DFT results

Cd3ZnS2TeSe [Pm], 1 + 1 superlattice by PET-MAD-S 1.6 (machine-learned potential) → Voigt–Reuss–Hill shear modulus 17.27 GPa, aggregate Young's modulus Y (VRH) 46.56 GPa, highest zone-center phonon frequency of the computed cell 272.2 1/cm, VRH Poisson's ratio 0.348, longitudinal sound velocity vl (polycrystalline) 3.780 km/s, polycrystalline transverse sound velocity 1.823 km/s
ScInAlGaO6 [R3], 1 + 1 superlattice by MACE-MPA-0 (machine-learned potential) → Voigt–Reuss–Hill shear modulus 81.98 GPa, aggregate Young's modulus Y (VRH) 210.8 GPa, elastic stiffness c11 325.1 GPa, elastic stiffness c12 146.5 GPa, elastic stiffness c13 87.64 GPa, elastic stiffness c33 225.7 GPa
SbNbCS [Imm2, No. 44] by SevenNet-0 (machine-learned potential) (remark: doubtful: it relaxed to a cell whose proportions differ from the given one's by over 8%) → Voigt–Reuss–Hill shear modulus 25.65 GPa, aggregate Young's modulus Y (VRH) 67.06 GPa, highest zone-center phonon frequency of the computed cell 475.3 1/cm
BaNi₂AsP [Cmme, No. 67], 2 + 2 superlattice by MACE-MPA-0 (machine-learned potential) → Voigt–Reuss–Hill shear modulus 28.42 GPa, aggregate Young's modulus Y (VRH) 74.38 GPa
SiGeTeS₃ [P2, No. 3], 2 + 2 superlattice by PET-MAD-S 1.6+D3(BJ) (machine-learned potential) → Voigt–Reuss–Hill shear modulus 16.10 GPa, aggregate Young's modulus Y (VRH) 40.20 GPa, VRH Poisson's ratio 0.248, longitudinal sound velocity vl (polycrystalline) 3.691 km/s, polycrystalline transverse sound velocity 2.136 km/s, Debye temperature from elastic wave velocities 240.0 K
Cd₂MnNiS₄ (cadmium manganese nickel sulfide) [P3m1, No. 156], 1 + 1 superlattice by SevenNet-0 (machine-learned potential) → Voigt–Reuss–Hill shear modulus 13.03 GPa, aggregate Young's modulus Y (VRH) 36.02 GPa, elastic stiffness c11 67.54 GPa, elastic stiffness c12 42.01 GPa, elastic stiffness c13 36.27 GPa, elastic stiffness c33 97.20 GPa
Hf₂SnSiO₈ [P1̄, No. 2], 1 + 1 superlattice by SevenNet-l3i5+D3(BJ) (machine-learned potential) → Voigt–Reuss–Hill shear modulus 104.9 GPa, aggregate Young's modulus Y (VRH) 270.3 GPa, highest zone-center phonon frequency of the computed cell 804.5 1/cm, VRH Poisson's ratio 0.288, longitudinal sound velocity vl (polycrystalline) 6.726 km/s, polycrystalline transverse sound velocity 3.669 km/s
Mn2FePdNi4 [P-4m2], 1 + 1 superlattice by MACE-MPA-0 (machine-learned potential) → Voigt–Reuss–Hill shear modulus 78.28 GPa, aggregate Young's modulus Y (VRH) 200.1 GPa
Fe-Co-Ni compound FeCoNi [Pmc2₁, No. 26], 2 + 2 superlattice by EAM (force field) → Voigt–Reuss–Hill shear modulus 52.20 GPa, aggregate Young's modulus Y (VRH) 140.7 GPa, VRH Poisson's ratio 0.347, longitudinal sound velocity vl (polycrystalline) 5.098 km/s, polycrystalline transverse sound velocity 2.466 km/s, Debye temperature from elastic wave velocities 369.0 K; vs measured: FeCoNi (alloy, Fm-3m): Young's modulus = 174 GPa (isotropic average from single-crystal sound velocities); FeCoNi (Fm-3m): Poisson's ratio = 0.35 (polycrystal); FeCoNi (fcc, Fm-3m): shear modulus = 62.1 GPa
diamond cubic Si [Fd-3m] by LAK → Voigt–Reuss–Hill shear modulus 75.06 GPa, aggregate Young's modulus Y (VRH) 179.2 GPa, elastic stiffness c11 175.4 GPa, elastic stiffness c12 58.37 GPa, elastic stiffness c44 88.67 GPa; vs measured: shear modulus = 64.5 GPa, Young's modulus = 160 GPa (roughly), C11 = 167 GPa, C12 = 64 GPa (cubic, single crystal, 298 K, adiabatic), C44 = 79.6 GPa (cubic, single crystal, 298 K)
HfTiPdZn [P4mm], 1 + 1 superlattice by MACE-MPA-0 (machine-learned potential) → Voigt–Reuss–Hill shear modulus 26.18 GPa, aggregate Young's modulus Y (VRH) 72.55 GPa, highest zone-center phonon frequency of the computed cell 199.9 1/cm
Al₄SbAs₃ [P3m1, No. 156] by PET-MAD-S 1.6 (machine-learned potential) → Voigt–Reuss–Hill shear modulus 35.42 GPa, aggregate Young's modulus Y (VRH) 89.60 GPa, elastic stiffness c11 112.8 GPa, elastic stiffness c12 43.14 GPa, elastic stiffness c13 30.57 GPa, elastic stiffness c33 138.1 GPa